First-principles data

orthorhombic Ca2 Mn1 O3 (space group #71), +1.2% strain applied along the [010] axis by PBEsol → largest on-site spin moment 4.091 Bohr magnetons, elastic strain energy 0.982 meV/atom, uniaxial stress σ (positive in tension) 2.112 GPa
NbV2S2Se4 (space group P3m1), spins alternating (11-20) planes by HLE17 → largest on-site spin moment 1.284 Bohr magnetons
AmO2 (space group I41/amd) by PBEsol+U → largest on-site spin moment 5.357 Bohr magnetons
orthorhombic Au1 Cs1 Te3 U1 (space group #63), (010) biaxial strain, ε = +2.4% by HSE06 → largest on-site spin moment 2.063 Bohr magnetons
monoclinic N4 Nb2 V1 Zr1 (space group #10), AFM, alternating (001) planes by HSE06 → largest on-site spin moment 2.217 Bohr magnetons
cubic CoO (space group #225), (110) biaxial strain, ε = -1.6% by HSE06 (remark: not the ground state) → largest on-site spin moment 2.722 Bohr magnetons [expt.: unstrained CoO (NaCl type, Fm-3m): ordered moment = 3.8 μB (for Co, extrapolated to 0 K)]
monoclinic Ca1 Co1 S6 Sr2 (space group #14), AFM, alternating (001) planes by r2SCAN → largest on-site spin moment 1.103 Bohr magnetons, total energy with respect to the ferromagnetically initialised solution -0.27 meV per Co atom
monoclinic Br4 Cr1 Li2 (space group #12) by HSE06 → largest on-site spin moment 3.739 Bohr magnetons
orthorhombic Mn5 Pt1 (space group #65), strained +3.38% in shear between [001] and [100] by HSE06 (remark: doubtful: the result may have an error that comes from the set-up or the analysis) → largest on-site spin moment 3.975 Bohr magnetons
cubic Ba2 Bi1 O6 Ru1 (space group #225) by PBEsol+SOC (remark: not the ground state) → largest on-site spin moment 1.934 Bohr magnetons, maximum absolute local orbital moment 0.026 Bohr magnetons
cubic Cl3 K1 Mn1 (space group #221) by PBEsol+U → largest on-site spin moment 4.558 Bohr magnetons [expt.: Cl3 K1 Mn1 (β, Pnma): ordered moment = 3.78 μB (for Mn, spiral magnetic structure)]
cubic Mn1 Te1 (space group #216), +1.5% equibiaxial strain in (111), other strain components zero by HSE06 → largest on-site spin moment 4.553 Bohr magnetons [expt.: unstrained Mn1 Te1 (hexagonal NiAs type, P63/mmc): ordered moment = 4.8 μB (for Mn, neutron diffraction)]
Cs2InCrI6 (space group Fm-3m) by r²SCAN50 (remark: not the ground state) → largest on-site spin moment 3.412 Bohr magnetons
Ba3HfTiMnO9 (space group P3m1) by r2SCAN → largest on-site spin moment 2.803 Bohr magnetons
C10H14N4NiO10 (space group P-1), at 2 GPa by HSEsol → largest on-site spin moment 1.742 Bohr magnetons
rhombohedral Ca3 Mn1 Ni1 O6 (space group #167) by mTASK (remark: not the ground state) → largest on-site spin moment 3.064 Bohr magnetons [expt.: ordered moment = 2.2 μB (for Mn, neutron powder diffraction)]
Ca2MnS3 (space group C2/m) by vdW-DF → largest on-site spin moment 4.327 Bohr magnetons
EuCuSH (space group P4/nmm) by Hartree-Fock → largest on-site spin moment 6.810 Bohr magnetons
monoclinic Cl4 O2 Pu1 Rb2 (space group #12) by HSE06 → largest on-site spin moment 2.252 Bohr magnetons
delta-Gd6UO12 by PBEsol+SOC → largest on-site spin moment 6.732 Bohr magnetons, maximum absolute local orbital moment 0.016 Bohr magnetons
tetragonal Al1 Fe1 Se4 Sr1 (space group #125), pressurized to 1 GPa by rSCAN → largest on-site spin moment 3.736 Bohr magnetons
hexagonal Cl3 Cs1 V1 (space group #194), (0001) biaxial strain, ε = +0.5% by N12 (remark: doubtful: the run may have ended in a false, metastable or unconverged electronic or spin state) → largest on-site spin moment 1.948 Bohr magnetons, elastic strain energy -0.083 meV/atom, average in-plane stress (σxx + σyy)/2 (tensile > 0) 0.188 GPa [expt.: unstrained Cl3 Cs1 V1 (P63/mmc): ordered moment = 1.97 μB (for V, extrapolated to 0 K, by neutron scattering)]
tetragonal Cr1 Mo1 N2 (space group #123) by HSE06 (remark: doubtful) → largest on-site spin moment 2.736 Bohr magnetons
monoclinic Mo1 O8 Sr1 V2 (space group #12), (010) biaxial strain, ε = -2.25% by HSE06 → largest on-site spin moment 1.510 Bohr magnetons
monoclinic H2 O3 V1 (space group #15), AFM, alternating (001) planes by rev-vdW-DF2 → largest on-site spin moment 0.925 Bohr magnetons, energy relative to the solution obtained from ferromagnetic initial spins -18.40 meV per V atom
orthorhombic B4 Fe1 Pd3 (space group #25), ++− spin pattern by r²SCAN+SOC → largest on-site spin moment 1.954 Bohr magnetons, maximum absolute local orbital moment 0.015 Bohr magnetons
monoclinic Cr2 Mn1 O8 Ta1 (space group #8) by HSE03 → largest on-site spin moment 2.737 Bohr magnetons
rhombohedral Ni1 O3 Ti1 (space group #155), ordered R32 structure with 88% unlike-atom pairs by r2SCAN (remark: not the ground state) → largest on-site spin moment 1.630 Bohr magnetons, total energy with respect to the R-3 configuration with 25% unlike-atom pairs 37.62 meV/atom [expt.: Ni1 O3 Ti1 (trigonal, R-3): ordered moment = 2.2 μB (for Ni, 4.2 K)]
triple perovskite Ba3NiNb2O9, -1.5% strain applied along the [11-20] axis by HSE06 → largest on-site spin moment 1.742 Bohr magnetons [expt.: unstrained Ba3NiNb2O9 (P-3m1): ordered moment = 1.81 μB (for Ni, 2 K, neutron powder diffraction)]
beta1-K2UF6 by LDA → largest on-site spin moment 1.840 Bohr magnetons
tetragonal Cl1 Cs2 F5 Na1 V1 (space group #107), ferromagnetic configuration by r2SCAN → largest on-site spin moment 1.853 Bohr magnetons
trigonal F6 Ni1 Sn2 (space group #147), ferromagnetic configuration by B3LYP → largest on-site spin moment 1.758 Bohr magnetons